Computed values

## silicon carbide (SiC) (P$\bar{6}$m2), nanosheet, 1 monolayer
rev-vdW-DF2 results
formation energy from the elements: 0.4 eV per atom

## rock salt tantalum carbide (Fm$\bar{3}$m), neutral V$_\text{C}$ center, supercell size: 32 atoms
DFT (PBE) results
mean outward relaxation of the nearest neighbours around the defect: 0.044 angstrom
largest atomic shift in the host crystal: 0.044 angstrom

## 1T-HfS2 (P-3m1), sheet, 3 layers
DFT-LDA results
conduction band minimum below the vacuum level: 5.5 eV

## tungsten disulfide (WS$_{2}$) (P6$_{3}$/mmc), nanosheet, 3L
DFT-LDA results
ionisation energy: 5.4 eV
expt.: WS2 (R3m): ionisation energy = 5.74 eV (film, 1 layer)

## In2GaAl2P5 (Cm), neutral In-on-Al antisite (site 1 of 2), 30-atom cell, from the pure elements
vdW-DF-cx results
remark: doubtful: it includes the strain energy of another functional's geometry
formation enthalpy: 0.9 eV

## RhPt (R-3m), (10-10) surface, 3.9 Å film
DFT (PBE) results
work function: 5.2 eV

## SnGeSSe (R3m), neutral Se$_\text{i}$ center, 28 atoms per supercell, pure elements as reference
r2SCAN meta-GGA results
formation enthalpy: 1.4 eV

## Ni4GeSi3 (Pm)
DFT (PBEsol) results
formation energy from the elements: -0.5 eV per atom

## Sn3Ge3C2 (R3m)
DFT (PBE) results
density of states within about 0.4 eV of the Fermi energy: 0.453 states/eV per atom

## GeSc2Se2Te2 (Imm2), (010) surface, 8.5 Å film
DFT (PBEsol) results
⟨d$_{NN}$⟩: 2.658 angstrom
film thickness (nucleus to nucleus): 6.253 angstrom
smallest interatomic separation: 2.580 angstrom

## Al5P3Sb2 (I-4m2)
PET-OMat-S+D3(BJ) (machine-learned potential) results
formation energy from the elements: -0.3 eV per atom

## orthorhombic molybdenum trioxide, nanosheet, 2L
rev-vdW-DF2 results
cleavage energy E$_{cl}$: 0.3 J/m^2

## rock-salt GeC (Fm-3m), (001) surface, 8.7 Å film
MACE-MPA-0 (machine-learned potential) results
E$_{surf}$: 0.4 J/m^2

## SnSi2CGe2 (Imm2), (100) surface, 3.8 Å film
DFT (PBE) results
E$_{surf}$: 0.8 J/m^2

## W$_{3}$Mo (R$\bar{3}$m)
EAM (force field) results
atomic volume: 16 Å^3/atom

## SnGe$_{2}$SeTe$_{2}$ (Cm)
PW91 results
remark: doubtful: it includes the strain energy of another functional's geometry
formation energy from the elements: -0.2 eV per atom

## Hf$_{2}$ZrTiN$_{4}$ (I4/mmm)
DFT (PBEsol) results
density of states within about 0.4 eV of the Fermi energy: 0.369 states/eV per atom

## LiSbS$_{2}$ (C2/c), neutral V$_\text{Sb}$ center, supercell size: 32 atoms
DFT (PBEsol) results
calculated highest occupied to lowest unoccupied eigenvalue gap: 0.000 eV

## antimony trioxide (Sb$_{2}$O$_{3}$) (Pccn), (001) slab, 10.8-Å-thick slab
MACE-MPA-0+D3(BJ) (machine-learned potential) results
E$_{surf}$: 0.9 J/m^2

## L10 MgIn, (110) slab, 11.6-Å-thick slab
DFT-LDA results
work function: 4.2 eV

## 1T-titanium disulfide (P$\bar{3}$m1), Ta$_\text{Ti}$ center, 1 out of 9
PET-MAD-S 1.6 (machine-learned potential) results
remark: doubtful: it includes the strain energy of another functional's geometry
substitutional energy: 0.7 eV

## Ga$_{2}$AlP$_{2}$As (Cm), (010) slab, 3.9-Å-thick slab
DFT (PBEsol) results
calculated energy gap: 1.8 eV

## molybdenum dibromide dioxide (MoO$_{2}$Br$_{2}$) (Cc), nanosheet, 2L
rev-vdW-DF2 results
calculated direct gap E$_{g}$,dir: 1.123 eV

## gamma-gallium selenide (R3m)
r2SCAN+D4 results
hole effective mass (harmonic mean over directions): 0.323 m0
expt.: GaSe (phase not stated): hole mass = 0.5 m_e (density-of-states, approximate value, p-type, Hall constant)

## C49 titanium disilicide (Cmcm)
DFT-LDA results
remark: doubtful: it includes the strain energy of another functional's geometry
formation energy from the elements: -0.6 eV per atom
expt.: TiSi2 (Fddd): formation enthalpy = -160 kJ/mol (mass spectrometry)

## NbV$_{2}$MoO$_{6}$ (R3), Ti$_\text{Nb}$ center, 1 out of 4
r2SCAN+rVV10 results
remark: doubtful
cell spin magnetic moment: 11 μB
largest atomic spin magnetic moment: 1.987 μB

## sodium bismuth sulfide (NaBiS$_{2}$) (R$\bar{3}$m), (11$\bar{2}$0) slab, 4.0-Å-thick slab
DFT (PBEsol) results
⟨d$_{NN}$⟩: 2.570 angstrom
film thickness (nucleus to nucleus): 1.674 angstrom
smallest interatomic separation: 2.517 angstrom

## W$_{3}$Mo$_{5}$N$_{8}$ (Cm), vanadium-on-W substitution (site 1 of 3), 1 out of 6
r2SCAN meta-GGA results
density of states within about 0.4 eV of the Fermi energy: 0.401 states/eV per atom

## Ge$_{5}$Si (Imm2), (100) slab, H-terminated 6.1 Å slab
DFT-LDA results
calculated energy gap: 1.5 eV

## Sn2Si3C4Ge (P3m1), neutral Si vacancy (next to 4 C), 40-atom cell, from the pure elements
PET-MAD-S 1.6 (machine-learned potential) results
formation enthalpy: 5.5 eV

## β-tin (I4$_{1}$/amd), (101) slab, 5.7-Å-thick slab
DFT (PBE) results
E$_{surf}$: 0.3 J/m^2
expt.: Sn (I41/amd): mean surface energy = 0.69 J/m²

## PbCdSeTe (R3m), neutral Pb vacancy, under +3% of biaxial strain in the (0001) plane (on the ordered crystal's own axes), 28-atom cell, from the pure elements
DFT (PBE) results
remark: doubtful: it includes the strain energy of another functional's geometry
formation enthalpy: 1.5 eV